DFT results

With r²SCAN shifted to the HSE06 gap, we obtain for CuAlSnSe4 in Imma a long-wavelength index of refraction of 3.16, an optical permittivity ε_opt of 9.97, a n(589 nm) of 3.04, a birefringence in the long-wavelength limit of 0.179, a birefringence value (Δn) at λ = 589 nm of 0.180 and a photon energy at which the direct absorption coefficient reaches 1 μm⁻¹ of 0.89 eV.

With r²SCAN shifted to the HSE06 gap, we obtain for Na4CeTb3S8 in R-3m a long-wavelength index of refraction of 2.06, an optical permittivity ε_opt of 4.25, a n(589 nm) of 2.12, a birefringence in the long-wavelength limit of 0.100, a birefringence value (Δn) at λ = 589 nm of 0.114 and an Abbe number of 25.

Calculations on SrLu2S4 in Pnma with r²SCAN shifted to the HSE06 gap yield a long-wavelength index of refraction of 2.35, an optical permittivity ε_opt of 5.52, a n(589 nm) of 2.46, a birefringence in the long-wavelength limit of 0.051, a birefringence value (Δn) at λ = 589 nm of 0.065 and a photon energy at which the direct absorption coefficient reaches 1 μm⁻¹ of 3.59 eV.

Calculations on Na3TbAc2S6 in C2/m with r²SCAN+rVV10 shifted to the HSE06 gap yield a long-wavelength index of refraction of 2.18, an optical permittivity ε_opt of 4.76, a n(589 nm) of 2.28, a birefringence in the long-wavelength limit of 0.107, a birefringence value (Δn) at λ = 589 nm of 0.127 and an Abbe number of 16.

With r²SCAN+U shifted to the HSE06 gap, we obtain for Na2CrMoO4 in P2/m a long-wavelength index of refraction of 2.08, an optical permittivity ε_opt of 4.31, a n(589 nm) of 2.15, a birefringence in the long-wavelength limit of 0.201, a birefringence value (Δn) at λ = 589 nm of 0.245 and an Abbe number of 17.

With r²SCAN shifted to the HSE06 gap, we obtain for NbO2F in Ima2 a long-wavelength index of refraction of 1.99, an optical permittivity ε_opt of 3.96, a n(589 nm) of 2.06, a birefringence in the long-wavelength limit of 0.315, a birefringence value (Δn) at λ = 589 nm of 0.355 and an Abbe number of 19.

With r²SCAN shifted to the HSE06 gap, we obtain for K2AuOH in P21/m a long-wavelength index of refraction of 1.98, an optical permittivity ε_opt of 3.91, a n(589 nm) of 2.15, a birefringence in the long-wavelength limit of 0.149, a birefringence value (Δn) at λ = 589 nm of 0.288 and an Abbe number of 6.6.

With r²SCAN shifted to the HSE06 gap, we obtain for RbCaPbF7 in Cmcm a long-wavelength index of refraction of 1.49, an optical permittivity ε_opt of 2.23, a n(589 nm) of 1.51, a birefringence in the long-wavelength limit of 0.027, a birefringence value (Δn) at λ = 589 nm of 0.032 and an Abbe number of 50.

With r²SCAN+rVV10 shifted to the HSE06 gap, we obtain for LaPS4 in I41/acd a long-wavelength index of refraction of 2.32, an optical permittivity ε_opt of 5.37, a n(589 nm) of 2.42, a birefringence in the long-wavelength limit of 0.034, a birefringence value (Δn) at λ = 589 nm of 0.041 and an Abbe number of 18.

Calculations on Yb4Ge3O9F6 in Cmcm with r²SCAN shifted to the HSE06 gap yield a long-wavelength index of refraction of 1.66, an optical permittivity ε_opt of 2.76, a n(589 nm) of 1.67, a birefringence in the long-wavelength limit of 0.041, a birefringence value (Δn) at λ = 589 nm of 0.044 and an Abbe number of 70.

Calculations on KGaCr2O8 in C2/m with r²SCAN shifted to the HSE06 gap yield a long-wavelength index of refraction of 1.99, an optical permittivity ε_opt of 3.97, a n(589 nm) of 2.07, a birefringence in the long-wavelength limit of 0.052, a birefringence value (Δn) at λ = 589 nm of 0.053 and an Abbe number of 16.

With r²SCAN+rVV10 shifted to the HSE06 gap, we obtain for SnI2 in P63mc a long-wavelength index of refraction of 2.62, an optical permittivity ε_opt of 6.89, a n(589 nm) of 2.92, a birefringence in the long-wavelength limit of 0.058, a birefringence value (Δn) at λ = 589 nm of 0.089 and a photon energy at which the direct absorption coefficient reaches 1 μm⁻¹ of 2.65 eV.

With r²SCAN shifted to the HSE06 gap, we obtain for CaPd(PO4)2 in P-3 a long-wavelength index of refraction of 2.14, an optical permittivity ε_opt of 4.60, a n(589 nm) of 2.31, a birefringence in the long-wavelength limit of 0.149, a birefringence value (Δn) at λ = 589 nm of 0.185 and an Abbe number of 7.9.

With r²SCAN shifted to the HSE06 gap+SOC, we obtain for Cs2KInBi2 in Ibam a long-wavelength index of refraction of 3.22, an optical permittivity ε_opt of 10.4, a n(589 nm) of 2.97, a birefringence in the long-wavelength limit of 0.381, a birefringence value (Δn) at λ = 589 nm of 0.314 and a photon energy at which the direct absorption coefficient reaches 1 μm⁻¹ of 0.60 eV.

With r²SCAN+U shifted to the HSE06 gap, we obtain for RbWF6 in P-1 a long-wavelength index of refraction of 1.56, an optical permittivity ε_opt of 2.44, a n(589 nm) of 1.59, a birefringence in the long-wavelength limit of 0.023, a birefringence value (Δn) at λ = 589 nm of 0.021 and a photon energy at which the direct absorption coefficient reaches 1 μm⁻¹ of 6.01 eV.

With r²SCAN shifted to the HSE06 gap+SOC, we obtain for Sr2Zn2O2TeSe in P3m1 a long-wavelength index of refraction of 2.26, an optical permittivity ε_opt of 5.11, a n(589 nm) of 2.39, a birefringence in the long-wavelength limit of 0.181, a birefringence value (Δn) at λ = 589 nm of 0.237 and a photon energy at which the direct absorption coefficient reaches 1 μm⁻¹ of 3.10 eV.

Calculations on C17H17ClN2O3 in P-1 with r²SCAN+rVV10 shifted to the HSE06 gap yield a long-wavelength index of refraction of 1.76, an optical permittivity ε_opt of 3.09, a n(589 nm) of 1.80, a birefringence in the long-wavelength limit of 0.251, a birefringence value (Δn) at λ = 589 nm of 0.292 and an Abbe number of 21.

Calculations on TlInBrCl in R3m with r²SCAN+rVV10 shifted to the HSE06 gap yield a long-wavelength index of refraction of 2.29, an optical permittivity ε_opt of 5.25, a n(589 nm) of 2.50, a birefringence in the long-wavelength limit of 0.133, a birefringence value (Δn) at λ = 589 nm of 0.197 and a photon energy at which the direct absorption coefficient reaches 1 μm⁻¹ of 2.44 eV.

With r²SCAN shifted to the HSE06 gap, we obtain for La2Ti3O9 in P63/m a long-wavelength index of refraction of 1.93, an optical permittivity ε_opt of 3.74, a n(589 nm) of 1.97, a birefringence in the long-wavelength limit of 0.086, a birefringence value (Δn) at λ = 589 nm of 0.093 and an Abbe number of 34.

With r²SCAN shifted to the HSE06 gap, we obtain for KHCO2 in Cmcm a long-wavelength index of refraction of 1.50, an optical permittivity ε_opt of 2.26, a n(589 nm) of 1.52, a birefringence in the long-wavelength limit of 0.209, a birefringence value (Δn) at λ = 589 nm of 0.221 and an Abbe number of 62.

With r²SCAN shifted to the HSE06 gap, we obtain for CsRbGa2As2O7 in Imm2 a long-wavelength index of refraction of 1.70, an optical permittivity ε_opt of 2.89, a n(589 nm) of 1.73, a birefringence in the long-wavelength limit of 0.042, a birefringence value (Δn) at λ = 589 nm of 0.047 and an Abbe number of 35.

Calculations on BaNdNpO6 in P-31c with r²SCAN shifted to the HSE06 gap yield a long-wavelength index of refraction of 1.97, an optical permittivity ε_opt of 3.87, a n(589 nm) of 2.03, a birefringence in the long-wavelength limit of 0.139, a birefringence value (Δn) at λ = 589 nm of 0.153 and an Abbe number of 21.

Calculations on C5H17N2NaO11P2 in P-1 with r²SCAN+rVV10 shifted to the HSE06 gap yield a long-wavelength index of refraction of 1.60, an optical permittivity ε_opt of 2.55, a n(589 nm) of 1.61, a birefringence in the long-wavelength limit of 0.104, a birefringence value (Δn) at λ = 589 nm of 0.113 and an Abbe number of 55.

With r²SCAN shifted to the HSE06 gap, we obtain for cubic ZnIn2S4 a long-wavelength index of refraction of 2.51, an optical permittivity ε_opt of 6.32, a n(589 nm) of 2.67, a photon energy at which the direct absorption coefficient reaches 1 μm⁻¹ of 2.75 eV, a theoretical absorption onset energy minus bandgap of 0.39 eV and a photon energy at which the direct absorption coefficient reaches 10 μm⁻¹ of 3.84 eV. Experiment gives ZnIn2S4 (R3m) a refractive index of 2.5 (single crystal, at 480 nm, interference fringes at 10 micrometre wavelength). Experiment gives ZnIn2S4 (layered) an electronic permittivity of 6 (in the basal plane, 300 K, infrared).

With r²SCAN+U shifted to the HSE06 gap, we obtain for NiGaTeO6 in P-31c a long-wavelength index of refraction of 3.09, an optical permittivity ε_opt of 9.57, a birefringence in the long-wavelength limit of 2.006, a birefringence value (Δn) at λ = 589 nm of 1.271, a photon energy at which the direct absorption coefficient reaches 1 μm⁻¹ of 1.05 eV and a theoretical absorption onset energy minus bandgap of 0.06 eV.

With r²SCAN shifted to the HSE06 gap, we obtain for NaAg4F5 in I4/m a long-wavelength index of refraction of 1.94, an optical permittivity ε_opt of 3.76, a n(589 nm) of 2.11, a birefringence in the long-wavelength limit of 0.031, a birefringence value (Δn) at λ = 589 nm of 0.041 and a photon energy at which the direct absorption coefficient reaches 1 μm⁻¹ of 1.96 eV.

With r²SCAN+rVV10 shifted to the HSE06 gap, we obtain for InGa2As3 in Cc a long-wavelength index of refraction of 3.33, an optical permittivity ε_opt of 11.1, a n(589 nm) of 3.82, a birefringence in the long-wavelength limit of 0.011, a birefringence value (Δn) at λ = 589 nm of 0.011 and a photon energy at which the direct absorption coefficient reaches 1 μm⁻¹ of 1.08 eV.

Calculations on C8H4CaO4 in P21/c with r²SCAN+rVV10 shifted to the HSE06 gap yield a long-wavelength index of refraction of 1.69, an optical permittivity ε_opt of 2.86, a n(589 nm) of 1.73, a birefringence in the long-wavelength limit of 0.162, a birefringence value (Δn) at λ = 589 nm of 0.184 and an Abbe number of 27.

Calculations on TlHgIrCl6 in P312 with r²SCAN+rVV10 shifted to the HSE06 gap yield a long-wavelength index of refraction of 2.04, an optical permittivity ε_opt of 4.16, a n(589 nm) of 2.13, a birefringence in the long-wavelength limit of 0.069, a birefringence value (Δn) at λ = 589 nm of 0.091 and an Abbe number of 14.

With r²SCAN+U shifted to the HSE06 gap, we obtain for K2CdNiF6 in Fm-3m a long-wavelength index of refraction of 1.49, an optical permittivity ε_opt of 2.22, a n(589 nm) of 1.50, an Abbe number of 72, a photon energy at which the direct absorption coefficient reaches 1 μm⁻¹ of 6.20 eV and a theoretical absorption onset energy minus bandgap of 0.88 eV.

With r²SCAN+rVV10 shifted to the HSE06 gap, we obtain for (H3O)(H2)Cl·2H2O in Cc a long-wavelength index of refraction of 1.47, an optical permittivity ε_opt of 2.15, a n(589 nm) of 1.48, a birefringence in the long-wavelength limit of 0.039, a birefringence value (Δn) at λ = 589 nm of 0.040 and an Abbe number of 63.

Calculations on Na4FeU3N8 in C2/m with r²SCAN shifted to the HSE06 gap yield a long-wavelength index of refraction of 2.58, an optical permittivity ε_opt of 6.66, a n(589 nm) of 2.95, a birefringence in the long-wavelength limit of 0.696, a birefringence value (Δn) at λ = 589 nm of 1.205 and a photon energy at which the direct absorption coefficient reaches 1 μm⁻¹ of 1.81 eV.